DFT results

| formula | space group | system | method | remark | result | lab value |
|---|---|---|---|---|---|---|
| monoclinic VSnS4 | C2/m, No. 12 | sheet, 1 layer | PW91 | - | work function 5.99 eV | - |
| 3R-MoSe2 | R3m | sheet, 3 layers | HSE06@PBE | - | computed band gap 1.38 eV | MoSe2 (3-layer polytype, R3m): optical gap 1.4 eV (nanostructure, 2 layers, 4 K, photoluminescence) |
| tetragonal CaMnFeAs2 | I-4m2, No. 119 | - | DFT (PBEsol) | - | volume 16.7 Å³/atom | - |
| triclinic HfSiC2 | P1, No. 1 | B_C (site 6 of 8), 1 in 16 | DFT (PBEsol) | doubtful: the moment doesn't fit the electron count, so bands are partly filled on this k-mesh | net spin moment of the cell 0.874 μB; largest spin moment on one atom 0.162 μB | - |
| rhombohedral LaYAl2O6 | R32, No. 155 | - | DFT (LDA) | - | mean electron mass 1.51 m_e | - |
| C49 titanium disilicide | Cmcm, No. 63 | (001) facet, 8.9 Å film | DFT (PBE) | - | surface energy 1.60 J/m2 | - |
| brucite (H2MgO2) | - | Vac_Mg^0, 45-atom cell | rVV10 | - | net spin moment of the cell 2 μB; largest spin moment on one atom 0.081 μB | - |
| Al3NO3 | R-3m | neutral O vacancy, 28-atom cell | DFT (PBE) | - | computed widest gap near the Fermi level 2.222 eV; computed gap between filled and empty levels 2.222 eV | - |
| tetragonal ordered In0.5Al0.5P | P-4m2, No. 115 | Sn_Al, 1 in 8 | DFT (PBEsol) | - | substitution energy 1.97 eV | - |
| alpha-cristobalite SiO2 | P43212 | - | MACE-MPA-0 (machine-learned potential) | - | volume 15.5 Å³/atom | volume 14.35 Å³/atom (diffraction) |
| Al6As3SbP2 | Cm | neutral Sb-on-Al antisite (site 2 of 4), 36-atom cell, from the pure elements | DFT (PBE) | doubtful: it includes the strain energy of another functional's geometry | defect formation energy 2.65 eV | - |
| Bi5Sb3S6Se6 | - | sheet | hybrid DFT (HSE06) | doubtful | ionization energy 5.93 eV | - |
| Nb2WMo | Cmmm | - | PET-MAD-S 1.6 (machine-learned potential) | - | energy of formation -0.04 eV/atom | - |
| orthorhombic ordered Hg0.8Zn0.2Te | Imm2, No. 44 | (100) facet, 4.5 Å film | optB88-vdW | - | electron affinity 3.33 eV | - |
| Ga2AlN3 | Cmc21 | neutral Al-on-Ga antisite (site 2 of 2), 24-atom cell, from the pure elements | DFT (LDA) | doubtful: it includes the strain energy of another functional's geometry | defect formation energy -1.92 eV | - |
| monoclinic V4MoWO16 | C2, No. 5 | - | DFT (r2SCAN) | - | density 4.319 g/cm³; mean distance to the nearest neighbour 1.734 Å; lattice constant a 7.346 Å; lattice constant b 8.046 Å; lattice constant c 9.795 Å; β of the conventional cell 100.8 ° | - |